{"formula": "LiBeN", "sg": "P21/c", "xc": "r2SCAN+rVV10", "formation energy per atom [eV per atom]": -1.0}
{"formula": "FeGeAs2", "sg": "I-42d, tetragonal", "xc": "GGA-PBE", "formation energy per atom [eV per atom]": 0.1}
{"formula": "CuF", "sg": "P3_121, trigonal", "xc": "r2SCAN+D4", "formation energy per atom [eV per atom]": -1.1}
{"formula": "LaYPdTe2S", "sg": "Cmcm, orthorhombic", "xc": "r²SCAN", "formation energy per atom [eV per atom]": -1.7}
{"formula": "ScFe2", "sg": "I4/mmm, tetragonal", "xc": "r²SCAN", "formation energy per atom [eV per atom]": 0.0}
{"formula": "Tm5Ag12In3", "sg": "R-3m", "case": "no spin", "xc": "GGA-PBE", "formation energy per atom [eV per atom]": -0.3}
{"formula": "Tb2O2S", "sg": "P-3m1", "xc": "r2SCAN+rVV10", "formation energy per atom [eV per atom]": -3.6, "measured": "formation enthalpy -1763 kJ/mol (powder, average of compiled experimental values)"}
{"formula": "Cr5V3O16", "sg": "C2, monoclinic", "xc": "r2SCAN+U", "formation energy per atom [eV per atom]": -2.3}
{"formula": "Pd8In", "sg": "I4/mmm, tetragonal", "xc": "GGA-PBE", "formation energy per atom [eV per atom]": -0.2}
{"formula": "RbYCo2O5", "sg": "P4/mmm, tetragonal", "xc": "r2SCAN+U+rVV10", "formation energy per atom [eV per atom]": -2.0}
{"formula": "SrMgAg2", "sg": "Fm-3m, cubic", "xc": "GGA-PBE", "formation energy per atom [eV per atom]": -0.2}
{"formula": "FeRuAl2", "sg": "Fm-3m", "case": "no spin", "xc": "r²SCAN", "formation energy per atom [eV per atom]": -0.4}
{"formula": "Mn2TeSe", "sg": "R-3m", "xc": "r²SCAN", "formation energy per atom [eV per atom]": -0.7}
{"formula": "K2Li4Te3", "sg": "P4/nmm, tetragonal", "xc": "r²SCAN", "formation energy per atom [eV per atom]": -1.2}
{"formula": "Cu3O4", "sg": "P2_1/c, monoclinic", "xc": "r2SCAN+rVV10", "formation energy per atom [eV per atom]": -0.7}
{"formula": "SrAgPoF", "sg": "P4/nmm, tetragonal", "xc": "r2SCAN+rVV10", "formation energy per atom [eV per atom]": -2.0}
{"formula": "BiSbO3", "sg": "I4_1md, tetragonal", "xc": "GGA-PBE", "formation energy per atom [eV per atom]": -1.2}
{"formula": "ZrFeSi3", "sg": "Cmmm, orthorhombic", "xc": "GGA-PBE", "formation energy per atom [eV per atom]": -0.5}
{"formula": "RbTlAu2I4", "sg": "P2/m", "xc": "r2SCAN+rVV10", "formation energy per atom [eV per atom]": -0.6}
{"formula": "KMnCrS4", "sg": "P2_1/m, monoclinic", "xc": "GGA-PBE", "formation energy per atom [eV per atom]": -0.9}
{"formula": "Nb5B2P", "sg": "I4/mcm", "xc": "r²SCAN", "formation energy per atom [eV per atom]": -0.9}
{"formula": "RbAlW2O8", "sg": "P-3m1, trigonal", "xc": "PBE0", "formation energy per atom [eV per atom]": -2.4}
{"formula": "Y2Co2I", "sg": "P63/mmc", "xc": "r²SCAN", "formation energy per atom [eV per atom]": -0.6}
{"formula": "Sr10Mn7Re8O44", "sg": "P-3", "xc": "r2SCAN+U", "formation energy per atom [eV per atom]": -2.4}
{"formula": "Fe3Co", "sg": "P4/mmm, tetragonal", "xc": "GGA-PBE", "formation energy per atom [eV per atom]": 0.0}
{"formula": "gamma-Si3N4", "sg": "Fd-3m", "xc": "r²SCAN", "formation energy per atom [eV per atom]": -1.1, "measured": "formation enthalpy -776 kJ/mol (powder, oxide melt drop solution calorimetry)"}
{"formula": "AgMo6Se8 Chevrel phase", "xc": "r²SCAN", "formation energy per atom [eV per atom]": -0.6}
{"formula": "Li2TlAgF6", "sg": "R-3, rhombohedral", "xc": "r²SCAN", "formation energy per atom [eV per atom]": -2.1}
{"formula": "Sr2CuFeO4", "sg": "P4/mmm, tetragonal", "xc": "r2SCAN+rVV10", "formation energy per atom [eV per atom]": -2.2}
{"formula": "KCuCo3O8", "sg": "C2/m, monoclinic", "xc": "r2SCAN+U", "formation energy per atom [eV per atom]": -1.0}
{"formula": "BaSnH3", "sg": "C2/m, monoclinic", "xc": "HSE", "formation energy per atom [eV per atom]": -0.3}
{"formula": "Li2NbH7", "sg": "I4/mmm, tetragonal", "xc": "r²SCAN", "formation energy per atom [eV per atom]": -0.2}